| Formula | Space group | Case | Theory | Remark | Calculated band gap E_g [eV] | measured |
|---|---|---|---|---|---|---|
| AlCuNiRu | P4mm | [001] axis strained by +2%, remaining dimensions unchanged | WC | - | 0.00 | - |
| LiSbSe₂ | P3m1 | - | GW (G₀W₀@PBE) | - | 0.61 | - |
| Ge7Si | Pmm2 | +1.5% biaxial strain in the (100) plane | DFT (LDA) | doubtful: so small a gap may close between the k-points | 0.04 | - |
| WZrO₅ | Pm | - | BLYP | - | 0.81 | - |
| La2SSe2 | P-6m2 | - | GW (G₀W₀@PBE) | - | 1.99 | - |
| NbBiLi₂S₆ | R-3 | same cell size and shape as Li₂TaNbS₆ | DFT-PBEsol | - | 0.00 | - |
| Ge₂N₂O | Imm2 | uniaxial strain ε = +1.5% along [010] | PBE+D3 | - | 2.50 | - |
| PbGe₃Te₄ | Pm | - | r2SCAN+rVV10 | - | 0.28 | - |
| FeAgF₄ | Cmmm | uniaxial strain ε = -1% along [100] | PBE+U | - | 1.50 | - |
| NbTi₂HfSi₈ | Pm | - | DFT (r2SCAN) | - | 0.00 | - |
| ordered Ge₀.₅Si₀.₅O₂ | Cmmm | biaxial ε_∥ = +1%, (001) plane | GW (G₀W₀@PBE) | - | 5.38 | - |
| ordered Si₀.₅Ge₀.₅ | R-3m | uniaxial strain ε = +3% along [11-20] | DFT-PBEsol | doubtful: the gap is so narrow that the bands may be crossed or inverted | 0.04 | Si0.5Ge0.5 (alloy, amorphous): optical gap = 1.43 eV (film, hydrogenated a-Si,Ge:H, about 50 at.% Ge, magnetron sputtered, Tauc plot) |
| Co₂RuSi₆ | P-3m1 | biaxial ε_∥ = +1%, (11-20) plane | DFT (LDA) | - | 0.00 | - |
| ScBi2FeO6 | R3 | +2% biaxial strain in the (0001) plane | DFT-PBEsol | - | 0.89 | - |
| LuRbPI | R3m | at 4 GPa | DFT-PBE | - | 2.04 | - |
| Ge9Si2C5 | Pm | at 12 GPa | DFT-PBEsol | - | 0.00 | - |
| cubic perovskite CdCsF₃ | Pm-3m | - | GW (G₀W₀@PBE) | - | 6.18 | - |
| cubic SrF2 | Fm-3m | -0.75% biaxial strain in the (001) plane | DFT (LDA) | - | 7.02 | - |
| MoTiN | R3m | - | DFT (r2SCAN) | - | 0.00 | - |
| ordered Si₀.₅Ge₀.₅ZrO₄ | Pmm2 | - | DFT-PBE | - | 1.73 | - |
| TaLiO₃ | Cmcm | - | PW91 | - | 3.62 | TaLiO3 (R3c): band gap = 4.53 eV (powder, diffuse reflectance) |
| ordered GaP₀.₅As₀.₅ | P3m1 | - | B3PW91 | - | 1.80 | GaP0.5As0.5 (alloy, F-43m): band gap = 2.0 eV (300 K) |
| BiAlO₃ | R-3 | biaxial ε_∥ = +1.2%, (0001) plane | PBEsol+D3(BJ) | - | 2.75 | - |
| ZrEuC₄ | C2/m | - | DFT-PBEsol | - | 0.00 | - |